Calculated properties

FrAt [Pm-3m] was studied in HSE, where its calculated electronic band gap equals 3.50 eV.
beta-chromium phosphate [Cmcm] was studied in HSE, where its calculated electronic band gap equals 4.33 eV.
Within HSE, MnV2Se3 [P6_3/mcm] is found to have a calculated electronic band gap of 2.83 eV.
Ta2Fe3AlSb [Pnma] was studied in HSE, where its calculated electronic band gap equals 1.31 eV.
RbLaZrO4 [P-42_1m] was studied in HSE, where its calculated electronic band gap equals 5.05 eV.
CaCO3 [Cmcm] was studied in r²SCAN, where its calculated electronic band gap equals 5.37 eV.
Li6Mg6In6Te17Se [P1] was studied in r²SCAN, where its calculated electronic band gap equals 1.87 eV.
Within r²SCAN, TaCo [Pm-3m] is found to have a calculated electronic band gap of 0.00 eV.
Within r2SCAN+rVV10, KNa2Mg2F7 [I4/mmm] is found to have a calculated electronic band gap of 7.19 eV.
Within HSE, (As2H4)(H2S)6(As4S4)4 [P-1] is found to have a calculated electronic band gap of 2.79 eV.
Within r2SCAN0, Ca7GeTe8F48 [R3m] is found to have a calculated electronic band gap of 5.88 eV.
Within r²SCAN, PrTh3Al8 [Pmmn] (remark: 4f levels left out) is found to have a calculated electronic band gap of 0.00 eV.
Within HSE, CdSiN2 [I-42d] is found to have a calculated electronic band gap of 3.02 eV.
Be4P2BrCl [I-42m] was studied in r2SCAN+rVV10, where its calculated electronic band gap equals 1.75 eV.
Within HSEsol, LiCaY3GeS4 [Cm] is found to have a calculated electronic band gap of 0.58 eV.
Within r²SCAN, tricadmium silicate [P4_2/mcm] is found to have a calculated electronic band gap of 0.67 eV.
InGe4SbTe6 [P-3m1] was studied in r2SCAN+rVV10, where its calculated electronic band gap equals 0.00 eV.
Within r2SCAN+rVV10, TcTeS [F-43m] is found to have a calculated electronic band gap of 0.00 eV.
Within HSE, beta-strontium hafnium sulfide is found to have a calculated electronic band gap of 2.31 eV.
orthorhombic cadmium tin nitride was studied in HSE, where its calculated electronic band gap equals 0.86 eV.
Ni5BeB2 [I4/mcm] was studied in r²SCAN, where its calculated electronic band gap equals 0.00 eV.
Within r²SCAN, AcTaO4 [I4_1/a] is found to have a calculated electronic band gap of 5.57 eV.
Ba3In2O6 [R-3c] was studied in HSE, where its calculated electronic band gap equals 3.99 eV. Experimentally, Ba3In2O6 (tetragonal, I4/mmm) has a band gap of 2.8 eV (powder).
MgAl4GeN6 [P2_1] was studied in HSE, where its calculated electronic band gap equals 4.89 eV.